Calculated properties

formula; symmetry; case; theory; result; experimental value
CsTa2(P3O10)(PO4)2; P-1, no. 2; -; r2SCAN meta-GGA; "O 2p electron count per atom (filled states) 5.0; mean energy of the filled oxygen 2p states measured from the valence band edge -3.30 eV"; -
Zr3MoMn8; P1, no. 1; -; r2SCAN meta-GGA; total magnetic moment per atom 0.41 μB/atom; -
SrNiPdGe2; I-4m2, no. 119; -; r2SCAN meta-GGA; "Ni 3d electron count per atom (filled states) 8.9; Ni 3d-band center vs. EF (occupied states) -1.79 eV; Pd 4d electron count per atom (filled states) 9.3; Pd 4d-band center vs. EF (occupied states) -3.76 eV; Ge 4s electron count per atom (filled states) 1.5; Ge 4s-band center vs. EF (occupied states) -8.83 eV"; -
RbScGeCl6; P312; -; HSE06 hybrid DFT; "calculated smallest valence-to-conduction band separation at the same k-point 4.36 eV; calculated E_gap with SO coupling 4.34 eV"; -
Sr2Ni3AgSb4; P-4m2, no. 115; 121Sb Mössbauer parameters; r2SCAN meta-GGA; average isomer shift relative to InSb 0.69 mm/s; -
ordered Ta3Ga0.5Al0.5; R-3, no. 148; -; r2SCAN meta-GGA; "Al 3p electron count per atom (filled states) 2.4; Al 3p-band center vs. EF (occupied states) -2.95 eV"; -
Fe10ZnAl5; I422, no. 97; -; r2SCAN meta-GGA; N(EF) 0.33 per eV per atom; -
SrMgIn; P4/nmm, no. 129; -; r2SCAN meta-GGA; "energy width ΔE of the hyperbolic window 0.06 eV; average interband ε₂ between 800 and 2500 nm 17"; -
KCaTiBr6; C2/c, no. 15; -; r²SCAN+U+rVV10; μ_Ti 0.89 μB; -
marcasite iron(II) disulfide; Pnnm, no. 58; -; r2SCAN meta-GGA; "band gap pressure coefficient 10.3 meV/GPa; calculated ∂Eg/∂(ln V) -1.59 eV; calculated volume deformation potential of the minimum direct band gap -0.91 eV; bulk modulus 155 GPa"; "bulk modulus = 146.5 GPa (powder, high-pressure X-ray diffraction); FeS2 (pyrite, Pa-3): pressure slope of the gap = -11.3 meV/GPa (linear decrease up to 28 GPa)"
RbKPdCl4; Pmmm, no. 47; -; r²SCAN+rVV10; valence-band separation Ev1 − Ev2 0.00 eV; -
SrMnC; P4/nmm, no. 129; -; r²SCAN+rVV10; "average partial charge on strontium by Bader partitioning 1.03 e; average partial charge on manganese by Bader partitioning 0.80 e; average partial charge on carbon by Bader partitioning -1.73 e"; -
C12H9CdN3O4; P-1; -; r²SCAN+rVV10; "electron density-of-states effective mass 6.4 m_0; conduction band effective density of states Nc at 300 K 4e+20 cm^-3; energy offset of the second conduction band from the first 0.10 eV; effective mass (holes) 18 m_0; mh* (DOS) 13 m_0; effective density of states for holes at T = 300 K 1.1e+21 cm^-3"; -
Hf3ZrCN3; Pm-3m, no. 221; -; r2SCAN meta-GGA; "electric field gradient (EFG) Vzz at hafnium nuclei -21.1 ×10²¹ V/m²; asymmetry parameter of the electric field gradient at Hf 0.00; Hf NQCC (absolute value) 1720 MHz; Hf NQR frequency ν_NQR (highest line) 369 MHz; electric field gradient (EFG) Vzz at zirconium nuclei 0.00 ×10²¹ V/m²; electric field gradient (EFG) Vzz at carbon nuclei 0.00 ×10²¹ V/m²"; -
Sn2GeS4; P21/m, no. 11; -; r²SCAN+rVV10; formation energy -0.42 eV atom⁻¹; -
PbYCuSe2S; Cmcm, no. 63; -; r²SCAN shifted to the HSE06 gap + spin-orbit coupling; "calculated excess of the optical onset over the energy gap 0.30 eV; lowest photon energy with direct absorption coefficient α_dir ≥ 10 μm⁻¹ 2.39 eV; 589 nm absorption coefficient due to k-conserving transitions 0.00 per μm; theoretical maximum power conversion efficiency of a 0.5 μm thick solar cell from direct absorption 14.9 %"; -